* 2H-WSeS (P63mc): r2SCAN+rVV10 calculated min. direct gap 1.77 eV; vs expt.: WSeS (alloy, P63/mmc): optical gap 1.77 eV (1 layer, micro-photoluminescence peak)
* Li3BeGeP3 (No. 8), (010) facet: DFT (r2SCAN) E_surf 0.60 J m-2
* Nb2RhC (No. 166): DFT (PBEsol) mass density 9.14 g/cm³, E_compound − E_competing phases 112 meV per atom, Fermi-level density of states 0.67 per eV per atom
* CsAlSeS (No. 9), (110) facet: DFT (r2SCAN) E_surf 0.14 J m-2
* CaMn2N2 (No. 164): DFT (r2SCAN) volume 12.6 Å³/atom
* KPbAs (Pnma): r2SCAN+rVV10 formation energy -0.41 eV atom⁻¹
* MgAl2Ti3O10 (No. 2), (01-2) facet: DFT (r2SCAN) E_surf 1.14 J m-2
* Be3WN4 (No. 31), (230) facet: DFT (r2SCAN) E_surf 1.10 J m-2
* Ba10HgPtV6O24 (No. 143), temperature: 300: r2SCAN+U phonon thermal conductivity κ_ph in the direction where it is highest, from the Boltzmann equation with r2SCAN+U at 300 K 0.69 W m⁻¹ K⁻¹, orientation-averaged κ_ph at 300 K with all elements monoisotopic (Boltzmann transport, r2SCAN with a Hubbard U correction) 0.58 W m⁻¹ K⁻¹, relative weight of four-phonon processes in the scattering of heat-conducting phonons at 300 K (r2SCAN+U Boltzmann transport) 19.2 %, r2SCAN+U BTE phonon MFP at 50% thermal conductivity accumulation at 300 K 12.5 nm, BTE-calculated LTC along the a axis at 300 K using r2SCAN+U 0.53 W m⁻¹ K⁻¹, b-axis κ_L at 300 K from the phonon BTE with r2SCAN+U 0.53 W m⁻¹ K⁻¹
* Y3AlO6 (No. 36): r2SCAN, quasi-harmonic to first order r2SCAN-calculated average linear thermal expansivity at T = 300 K 8.5 10⁻⁶/K, average linear thermal expansion coefficient from 300 to 1000 K calculated with r2SCAN 9.8 10⁻⁶/K, r2SCAN Grüneisen parameter γ at 300 K 1.57, constant-volume thermal pressure coefficient at 300 K from the r2SCAN functional 3.77 MPa/K
* NiGeS (No. 198): r2SCAN+rVV10 formation energy -0.43 eV atom⁻¹
* ZrWO5 (No. 2): r2SCANh volume 12.2 Å³/atom
* Sb6Te13 (No. 164): r2SCAN+rVV10 formation energy -0.07 eV atom⁻¹
* ordered Na0.5Li0.5SbSe2 (No. 166): DFT (r2SCAN) calculated energy band gap 0.92 eV
* AgZnPSe4 (No. 82): at 0 K, r2SCAN+rVV10 max. clamped EO coefficient r_ij 7.16 pm/V, n³r^S in the optimum orientation 125.2 pm/V, highest ratio of constant-strain n³r to relative permittivity along the field 12.46 pm/V
* KMgAs (No. 129): DFT (r2SCAN) magnetic moment per atom 0.00 μB per atom
* Zr2Nb3MoB12 (No. 191): DFT (r2SCAN) G 206 GPa, modulus of elasticity 497 GPa
* FeThTe (F-43m), no spin: DFT (r2SCAN) G 30.5 GPa, modulus of elasticity 84.2 GPa
* Ba2WO5 (No. 29): DFT (r2SCAN) formation energy -2.86 eV atom⁻¹
* AlSi4C4N (No. 160): hybrid DFT (HSE06) calculated energy band gap 3.34 eV
* TaMo3 (No. 123): DFT (r2SCAN) volume 16.1 Å³/atom
* KBa2V4Si2N11 (No. 100): DFT (r2SCAN) G 60 GPa, modulus of elasticity 151 GPa
* MoRe4B3 (No. 63): time-dependent r2SCAN main EELS peak energy (TDDFT) 28.2 eV
* OsIrAl2 (Fm-3m): DFT (r2SCAN) formation energy -0.79 eV atom⁻¹
* Pd3Cu3Sn2 (P-6m2): DFT (r2SCAN) G 45 GPa, modulus of elasticity 123 GPa
* AgCuCdGeTe4 (No. 82), temperature: 300: Boltzmann equation in PET-MAD, on a structure that the potential relaxed and DFT didn't average lattice thermal conductivity at 300 K from the Boltzmann transport equation with a machine-learned potential 2.44 W m⁻¹ K⁻¹, BTE-calculated κ_latt in the direction of easiest heat flow at 300 K (ML interatomic potential) 2.57 W m⁻¹ K⁻¹, smallest principal value of the MLIP-based BTE lattice thermal conductivity tensor at 300 K 2.18 W m⁻¹ K⁻¹, lattice thermal conductivity anisotropy ratio κ_max/κ_min at 300 K (BTE, machine-learned potential) 1.18, isotopically pure mean κ_L at 300 K (MLIP, BTE) 2.46 W m⁻¹ K⁻¹, mean relative phonon linewidth at 300 K (BTE, machine-learning potential) 2.54 %
* PbDyBi3Si3O13 (P3): DFT (r2SCAN) mass density 7.40 g/cm³, E_compound − E_competing phases 9 meV per atom
* ordered In0.8Ga0.2N (No. 4), (30-1) facet: r2SCAN+rVV10 E_surf 1.70 J m-2
* Al2Ti6N9H2 (No. 164), (0001) facet: DFT (r2SCAN) E_surf 0.05 J m-2
* Zn3Ga2Te4 (Pmm2): an independent-particle absorption spectrum (r2SCAN+rVV10, shifted to HSE06's gap) calculated offset of the absorption edge above E_g 0.48 eV, birefringence Δn at 589 nm 0.281, index of refraction n for 589 nm light 3.52
* NiRuAl2 (No. 123): DFT (r2SCAN) formation energy -0.78 eV atom⁻¹
* ZnGeAs2 (No. 112): r2SCAN with spin-orbit coupling E_inv (r2SCAN, negative for inverted bands) 0.09 eV